Simulation summary

When Nb3Mo3RuCu (Pmm2, orthorhombic) is calculated with DFT-r2SCAN, the volume is 15.8 Å³/atom.

We ran DFT-PBEsol on La3Sb2Se (P-3m1, trigonal) and found that its phonon-limited resistivity at 300 K is 33.9 μΩ cm.

When Nb3VS10 (Pm, monoclinic) is calculated with rVV10 (remark: without LO-TO splitting), the highest zone-center phonon frequency is 510 cm-1.

When CaInFeF6 (P3m1, trigonal) is calculated with r2SCAN+rVV10 (remark: doubtful), the mean electron effective mass is 8.25 m_e.

When α-VIr (uniaxial [010] strain of -2.4%) is calculated with DFT-r2SCAN, the longest distance from Ir to its first shell of neighbours is 2.939 Å and the mean transverse strain is 0.797 %.

We ran DFT-r2SCAN on BaY2O4 (Fd-3m, cubic) and found that its lowest optical phonon at the zone centre (negative if imaginary) is 110.7 cm⁻¹, its mean lattice thermal conductivity at 300 K is 9.153 W/(m K) and its mean lattice thermal conductivity at 300 K with a single isotope of each element is 9.173 W/(m K). When BaY2O4 (Pnma) is measured, the thermal conductivity is 3.9 W/(m K) (polycrystal, 88% dense, 298 K, laser flash with Neumann-Kopp heat capacity).

We ran DFT-PBEsol on W3MoGeSi7 (P4mm, tetragonal) and found that its bulk modulus is 223 GPa.

When marshite (CuI) is calculated with DFT-PBEsol, the volume is 26.2 Å³/atom. As measured, it has a volume of 27.74 Å³/atom (diffraction).

We ran PET-OMAD-S+D3(BJ) (machine-learned potential) on BaBi2O4 (C2/m, monoclinic) (+2.4% isotropic strain within the (100) plane) and found that its energy relative to the unstrained cell is 5.398 meV/atom and its mean in-plane stress, positive in tension is 1.943 GPa.

When LuNbS2O2 (C2, monoclinic) is calculated with DFT-r2SCAN (remark: doubtful), the mean electronic relative permittivity is 8.029 and the long-wavelength refractive index (mean over directions) is 2.834.

When LiZn2InO4 (I-42m, tetragonal) is calculated with PET-MAD-S 1.6 (machine-learned potential), the shear modulus (Hill average) is 32.74 GPa, the Young's modulus (Hill average) is 89.01 GPa, the elastic constant C11 is 119.0 GPa, the elastic constant C12 is 97.29 GPa, the elastic constant C13 is 95.65 GPa and the elastic constant C33 is 137.2 GPa.

We ran DFT-PBEsol on Ga3AlP2Sb2 (P3m1) and found that its volume is 24.3 Å³/atom.

We ran PET-OMAD-S (machine-learned potential) on La2PtPd (Fm-3m, cubic) and found that its bulk modulus is 82 GPa.

We ran DFT (LDA) on SnPb2SiO8 (C2/m, monoclinic) and found that its lowest optical phonon at the zone centre (negative if imaginary) is 67.37 cm⁻¹.

When Sr2P2O7 (C2/m, monoclinic) is calculated with DFT-PBEsol, the hole mass (harmonic mean over directions) is 2.673 m_e, the shear modulus (Hill average) is 26.61 GPa, the Young's modulus (Hill average) is 71.97 GPa, the Poisson's ratio (Hill average) is 0.352 and the longitudinal speed of sound in a polycrystal is 5.693 km/s.

We ran DFT-r2SCAN on HfTi2SiC4 (P3m1) and found that its lowest optical phonon at the zone centre (negative if imaginary) is 76.23 cm⁻¹, its mean lattice thermal conductivity at 300 K is 34.77 W/(m K), its lattice thermal conductivity across the c axis at 300 K is 47.23 W/(m K) and its mean lattice thermal conductivity at 300 K with a single isotope of each element is 36.43 W/(m K).

When Li2YRhO4 (P2/m, monoclinic) is calculated with DFT-r2SCAN, the formation energy is -2.29 eV/atom.

We ran r2SCAN+D3(BJ) on Hf2SeS3 (P-3m1, trigonal) and found that its volume is 23.1 Å³/atom.

We ran DFT-PBEsol on Rb2ZrClBr5 (I4mm, tetragonal) and found that its formation energy is -1.82 eV/atom.

When Heusler ScCu2In (-1% isotropic strain within the (001) plane) is calculated with WC, the density of states within about 0.2 eV of the Fermi level is 0.374 states/eV per atom and the mean Fermi velocity is 5.892 10⁵ m/s.

We ran DFT-r2SCAN on C49 TiSi2 (Cmcm) and found that its density of states within about 0.2 eV of the Fermi level is 0.245 states/eV per atom.

When Zn6SeTe5 (R3, rhombohedral) is calculated with MACE-MPA-0+D3(BJ) (machine-learned potential) (remark: without LO-TO splitting), the highest zone-center phonon frequency is 199 cm-1.

When NiPtBi2 (P-3m1, trigonal) is calculated with DFT-r2SCAN, the density of states within about 0.2 eV of the Fermi level is 0.536 states/eV per atom and the mean Fermi velocity is 7.611 10⁵ m/s.

When AlScO3 (P21/m) is calculated with AM05, the mean electron effective mass is 2.64 m_e.

When Mg2CdZnTe4 (R3m, rhombohedral) is calculated with SevenNet-l3i5 (machine-learned potential), the shear modulus (Hill average) is 13.15 GPa, the Young's modulus (Hill average) is 35.06 GPa, the elastic constant C11 is 55.60 GPa, the elastic constant C12 is 26.03 GPa, the elastic constant C13 is 22.29 GPa and the elastic constant C33 is 61.93 GPa.

When InAl4Sb4P (Cm, monoclinic) is calculated with DFT-r2SCAN, the lowest optical phonon at the zone centre (negative if imaginary) is 45.78 cm⁻¹.

We ran MACE-MPA-0 (machine-learned potential) on Hg2Zn3S3Te2 (R3m, rhombohedral) and found that its lowest optical phonon at the zone centre (negative if imaginary) is 19.55 cm⁻¹.

When BaPb2SrO4 (P4/mmm) is calculated with DFT-r2SCAN, the volume is 18.5 Å³/atom.

We ran DFT-PBEsol on monoclinic AgCNS (external pressure of 12 GPa) and found that its lattice constant a is 7.451 Å, its lattice constant b is 7.409 Å, its lattice constant c is 7.770 Å, its density is 5.146 g/cm³, its mean distance to the nearest neighbour is 1.511 Å and its shortest distance from C to its first shell of neighbours is 1.169 Å. Experiment gives AgCNS (C2/c) a = 8.792, b = 7.998, c = 8.207 Å (293 K, X-ray diffraction, on the paper's own axes). Experiment gives AgCNS (C2/c) at ambient pressure a density of 3.746 g/cm³.

We ran MS-B86bl on CaSn2Sb (P4/mmm) (-4.5% biaxial strain in the (001) plane, other dimensions held) (remark: doubtful) and found that its mean Fermi velocity is 8.068 10⁵ m/s and its energy relative to the unstrained cell is 44.65 meV/atom.

When BaCaRh2Ge2 (P4mm, tetragonal) is calculated with PET-OMat-S (machine-learned potential) (remark: without LO-TO splitting), the highest zone-center phonon frequency is 236 cm-1.

We ran DFT-HSE06 on Au2Ga2Te3Se (C2) (-1.2% biaxial strain in the (001) plane) and found that its calculated smallest direct gap is 0.260 eV.